DFT results

HSE06 gives LuSc2F9 (space group R-3) a calculated band gap of 8.37 eV.
HSE06 gives LiTaS3 (space group R3c) a calculated band gap of 1.60 eV.
SOGGA11 predicts that Ag2PtCuAl2 (space group C2) has a calculated band gap of 0.00 eV.
GW (G0W0 from r2SCAN) predicts that herzenbergite (tin(II) sulfide) (+3% biaxial strain in (001), no Poisson relaxation) has a calculated band gap of 1.91 eV. As measured, unstrained SnS (Pnma) has a band gap of 1.06 eV (single crystal, 300 K, indirect, XPS and IPES).
PBEsol gives BaSr3Li3AgAs4 (space group Cm) a calculated band gap of 0.69 eV.
HSE06 gives InAlBP3 (space group Pmn2_1) a calculated band gap of 1.22 eV.
PBEsol predicts that TiMoZnAl (space group Pmmm) has a calculated band gap of 0.00 eV.
TASK gives BaSrBiVO6 (space group R3) (on the lattice of BaSrBiSbO6) a calculated band gap of 2.46 eV.
HSE06 gives Ni6Ge2Si (space group P-62m) a calculated band gap of 0.00 eV.
TASK gives half-Heusler TiCoAs (pressure: 4 GPa) a calculated band gap of 1.66 eV.
HSE06 gives CoPtSi4 (space group P4/mmm) (pressure: 9 GPa) a calculated band gap of 0.00 eV.
PBEsol+DMFT gives L12 Mn3Pt (space group Pm-3m) (-1.2% [110] uniaxial strain) a calculated band gap of 0.00 eV. In the lab, unstrained Mn3Pt (cubic L1_2, Pm-3m) shows a band gap of 0 eV (metallic, no gap).
LDA predicts that MgSnO2 (space group I4mm) has a calculated band gap of 1.88 eV.
DD-RSH-CAM predicts that WSSe (space group R3m) has a calculated band gap of 1.48 eV. Experiment gives WSSe (R3m) an optical gap of 1.84 eV (film, 1 layer, photoluminescence band centre).
HSE06 predicts that K2NiF4-type dibarium stannate (-1% [110] uniaxial strain) has a calculated band gap of 4.41 eV.
HSE03 predicts that LuCuSSe (space group P3m1) has a calculated band gap of 2.08 eV.
PBEsol predicts that RuPdGaAl (space group F-43m) has a calculated band gap of 0.00 eV.
HSE06 predicts that VCu3 (space group Pm-3m) has a calculated band gap of 0.00 eV.
HSE06 predicts that ordered BaS0.5Se0.5 (space group R-3m) has a calculated band gap of 2.96 eV.
M06-SX gives hexagonal yttrium(III) oxide (space group P-3m1) (+2.25% [1-100] uniaxial strain) a calculated band gap of 6.10 eV. In experiments on unstrained Y2O3 (cubic bixbyite, Ia-3), the optical gap is 5.71 eV (powder, diffuse reflectance).
mBJ predicts that InCdF3 (space group Pm-3m) (lattice fixed to that of InZnF3) has a calculated band gap of 3.51 eV.
PBEsol gives ordered Ga0.25Al0.75N (space group P3m1) (+1.5% [0001] uniaxial strain) a calculated band gap of 3.13 eV. Measurements on Ga0.25Al0.75N (alloy, wurtzite, P63mc) find a band gap of 5.25 eV (film, 300 K, deep-UV photoluminescence).
HSE06+D3(BJ) gives SiO2 (space group P-3m1) a calculated band gap of 8.63 eV. When SiO2 (phase not stated) is measured, the band gap is 9.0 eV (300 K).
HSE06+D3(BJ) predicts that SnVS4 (space group R3m) has a calculated band gap of 0.00 eV.